DFT results

Compound & Space group & System & Functional & Remark & Mean atomic volume [Å³ per atom] & observed \\
\hline
tetragonal Pt2Ni4AlGe5 & I4/mmm, #139 & - & HSE06 hybrid DFT & - & 13.4 & - \\
InAl2AsSb2 & P3m1 & - & DFT (PBEsol) & - & 28.7 & - \\
tetragonal AgCuSn & I4mm, #107 & - & DFT (PBEsol) & - & 17.3 & - \\
Pb3Sn2S2Se3 & R3m & -0.5% biaxial strain in the (11-20) plane & r2SCAN meta-GGA & - & 27.4 & - \\
orthorhombic zinc metatitanate & Cmc21, #36 & +1.5% uniaxial strain along [010] & rigid-ion Morse (force field) & doubtful: it relaxed to a cell whose proportions differ from the given one's by over 8% & 10.3 & - \\
stannite-type Cu2HgSnSe4 & - & - & r2SCAN meta-GGA & - & 24.7 & volume = 24.25 Å³/atom (diffraction) \\
trigonal Al4N3P & P3m1, #156 & - & DFT (PBEsol) & - & 12.5 & - \\
SnZnSe2 & P63mc & - & optB88-vdW & - & 27.9 & - \\
hexagonal RhAl3 & P63/mmc, #194 & - & TPSS & - & 15.3 & - \\
tetragonal CsAgC2 & P4/mmm, #123 & - & r2SCAN+SOC & - & 30.4 & - \\
tetragonal Sr4CoCuAg2N2 & I4/mmm, #139 & - & r2SCAN meta-GGA & - & 21.6 & - \\
In2Sb2S3Se3 & R3m & -2% biaxial strain in the (0001) plane & r2SCAN+D3(BJ) & - & 24.3 & - \\
rhombohedral PtNi & R-3m, #166 & -0.5% biaxial strain in the (11-20) plane & SevenNet-l3i5 (machine-learned potential) & - & 13.4 & - \\
rhombohedral ordered Al0.4Ga0.6P0.8Sb0.2 & R3m, #160 & - & HSE06 hybrid DFT & - & 22.0 & - \\
orthorhombic SrCa2Se3 & Immm, #71 & - & DFT (PBEsol) & - & 26.8 & - \\
rock salt zirconium(III) nitride & Fm-3m, #225 & - & r2SCAN meta-GGA & - & 12.1 & volume = 11.99 Å³/atom (diffraction) \\